DFT results

crystal & symmetry & case & theory & volume per atom [Å³ per atom] & observed \\
\hline
cubic perovskite FeBaO3 & - & - & DFT (PBEsol) & 11.7 & FeBaO3 (R3m): volume 13.08 Å³/atom (293 K, diffraction) \\
orthorhombic SrO2 (strontium peroxide) & Cmcm & (001)-plane biaxial strain: +2% & DFT (PBEsol) & 17.6 & unstrained SrO2 (I4/mmm): volume 13.76 Å³/atom (diffraction) \\
tetragonal MgBa2Te2I2 & I4/mmm & - & r2SCAN meta-GGA & 40.3 & - \\
trigonal SnPb5S5Se & P3m1 & (0001)-plane biaxial strain: +2.4% & DFT (PBEsol) & 26.3 & - \\
orthorhombic Co2Gd2Si5Ge & Amm2 & - & r2SCAN meta-GGA & 15.9 & - \\
triclinic AlIn2PSb2 & P1 & - & SCAN+rVV10 & 29.3 & - \\
monoclinic W2MoNb2Al & C2/m & - & HSEsol & 15.9 & - \\
ZnTe & R3m & - & PET-MAD-S 1.6 (machine-learned potential) & 28.5 & ZnTe (F-43m): volume 28.22 Å³/atom (diffraction) \\
NbFePtPd & I-4m2 & - & DFT (PBEsol) & 14.4 & - \\
HfGeO4 & I41/amd & - & r²SCAN+D3(BJ) & 11.5 & HfGeO4 (I41/a): volume 10.34 Å³/atom (diffraction) \\
Heusler Ni2MnSb & - & - & OFR2 & 13.4 & volume 13.50 Å³/atom (diffraction) \\
trigonal Cu2CaP2 & P-3m1 & - & DFT (PBEsol) & 16.8 & - \\
tetragonal NbTaTi & I4mm & - & r²SCAN-L & 17.8 & - \\
tetragonal ZrLaMg6 & P4/mmm & - & PET-OMat-S (machine-learned potential) & 24.0 & - \\
Mg3Sc3Zn2Al & P-62m & - & SCAN & 20.0 & - \\
rhombohedral Rh4Pt3Ir & R-3m & - & optB88-vdW & 14.8 & - \\